r2SCAN+rVV10 run on orthorhombic PdSn₃ [No. 64] finished: formation energy per atom = -0.2 eV per atom
DFT (PBE) run on orthorhombic BaLaGa [No. 63] finished: formation energy per atom = -0.3 eV per atom
r2SCAN meta-GGA run on K(PF6)Kr [F-43m] finished: formation energy per atom = -2.6 eV per atom
r2SCAN meta-GGA run on KLiS [P4/nmm] finished: formation energy per atom = -1.4 eV per atom
r2SCAN meta-GGA run on rhombohedral double perovskite Ba₂BiSbO₆ finished: formation energy per atom = -2.2 eV per atom
r2SCAN+rVV10 run on monoclinic Pt₂Ag₃Au₄ [No. 12] finished: formation energy per atom = 0.0 eV per atom
DFT (PBE) run on rhombohedral KScS₂ [No. 166] finished: formation energy per atom = -1.8 eV per atom
r2SCAN meta-GGA run on tetragonal PrRhGe₃ [No. 107] finished: formation energy per atom = -0.7 eV per atom
r2SCAN meta-GGA run on cubic La₂NiRu [No. 221] finished: formation energy per atom = -0.2 eV per atom
HSE06 hybrid DFT run on MgTiW3N6 [P-31m] finished: formation energy per atom = -0.9 eV per atom
r2SCAN meta-GGA run on tetragonal LaPt₂Ge₂ [No. 129] finished: formation energy per atom = -1.0 eV per atom
r2SCAN meta-GGA run on Ca5Si2N6 [C2/c] finished: formation energy per atom = -1.3 eV per atom
r2SCAN+rVV10 run on YAlO3 [Imma] finished: formation energy per atom = -3.7 eV per atom [measured: YAlO3 (perovskite, Pnma): formation enthalpy = -1813.4 kJ/mol (298 K)]
r2SCAN meta-GGA run on rhombohedral PrAlO₃ finished: formation energy per atom = -3.6 eV per atom
r2SCAN+rVV10 run on trigonal AgAlS₂ [No. 156] finished: formation energy per atom = -0.8 eV per atom
r2SCAN meta-GGA run on Rb2Al2As2O7 [P-3m1] finished: formation energy per atom = -2.3 eV per atom
r2SCAN meta-GGA run on tetragonal ThRh₂Ge₂ [No. 139] finished: formation energy per atom = -0.9 eV per atom
r2SCAN meta-GGA run on orthorhombic CuPdO₂ [No. 47] finished: formation energy per atom = -0.7 eV per atom
r2SCAN meta-GGA run on SrCaSiSe2S2 [Pnma] finished: formation energy per atom = -1.7 eV per atom
r2SCAN meta-GGA run on orthorhombic HfP₂ [No. 62] finished: formation energy per atom = -1.0 eV per atom
r2SCAN+rVV10 run on tetragonal Pb₂OS [No. 129] finished: formation energy per atom = -0.9 eV per atom
r2SCAN meta-GGA run on orthorhombic YCu₄Al [No. 65] finished: formation energy per atom = -0.3 eV per atom
r2SCAN meta-GGA run on cubic PbMoO₄ [No. 198] finished: formation energy per atom = -2.0 eV per atom [measured: PbMoO4 (wulfenite, I41/a): formation enthalpy = -1051.9 kJ/mol (298.15 K)]
r2SCAN meta-GGA run on hexagonal GdPdSb [No. 186] finished: formation energy per atom = -1.2 eV per atom
r2SCAN meta-GGA run on monoclinic LaSiTe [No. 11], spin-paired calculation finished: formation energy per atom = -1.0 eV per atom
r2SCAN+rVV10 run on tetragonal CsYBe₄N₄ [No. 125] finished: formation energy per atom = -1.2 eV per atom
r2SCAN+rVV10 run on γ''-NbNi₃ [No. 139] finished: formation energy per atom = -0.3 eV per atom [measured: NbNi3 (Pmmn): formation enthalpy = -130 kJ/mol, or -0.33 eV per atom (give or take 0.049, by calorimetry)]
r2SCAN meta-GGA run on CaCu5-type LaCu₅ [No. 191] finished: formation energy per atom = -0.1 eV per atom [measured: formation enthalpy = -75.7 kJ/mol (298 K)]
r2SCAN meta-GGA run on hexagonal ReNiP [No. 189] finished: formation energy per atom = -0.3 eV per atom
r2SCAN meta-GGA run on tetragonal AuZr₅N₃ [No. 123] finished: formation energy per atom = -1.5 eV per atom
r2SCAN meta-GGA run on HfBH [Cmcm] finished: formation energy per atom = -0.8 eV per atom
r2SCAN meta-GGA run on orthorhombic K₃ZnAlO₄ [No. 23] finished: formation energy per atom = -2.0 eV per atom